Formula; Symmetry; System; Theory; Volume [Å³/atom]; experiment
Au1 Cu1 Ga4 La6; I4/mmm, no. 139; -; hybrid DFT (HSE06); 26.7; -
F6 Li1 Os1; P312, no. 149; -; DFT (PBEsol); 12.3; -
strontium dioxide; Cmcm, no. 63; -; DFT (r2SCAN); 17.4; SrO2 (I4/mmm): volume 13.76 Å³/atom (diffraction)
NbSe2IBr; P-1; -; HSE06+D3(BJ); 26.1; -
Cd1 P3 Pb2 Sb1 Zn1; P1, no. 1; 8 GPa; DFT-LDA; 23.4; -
cubic rubidium tetrahydridoborate; F-43m, no. 216; -; WC; 13.2; -
Pb3 Se2 Te2 Zn1; R3m, no. 160; -; PET-MAD-S 1.6 (machine-learned potential); 30.5; -
titanium disulphide; P4_2/mnm, no. 136; -; DFT (r2SCAN); 19.6; TiS2 (C2/m): volume 39.12 Å³/atom (diffraction)
Cu2 Sn1 Te3; Imm2, no. 44; -; DFT (r2SCAN); 28.7; -
Zr4AgAu3Zn4; Imm2; -; DFT (r2SCAN); 17.7; -
Al1 As3 Ga4 N2; C2, no. 5; 4 GPa; hybrid DFT (HSE06); 16.6; -
HAlS2; R3m; -; DFT (PBEsol); 16.3; -
NbB4; Immm; -; AM05; 8.9; -
F6 Fr2 In1 Na1; Fm-3m, no. 225; -; DFT (r2SCAN); 18.3; -
MgCd2WN4; I-42m; -; PET-MAD-S 1.6 (machine-learned potential); 14.5; -
C1 Hf2 N3 Zr2; P4/mmm, no. 123; -; DFT (r2SCAN); 12.1; -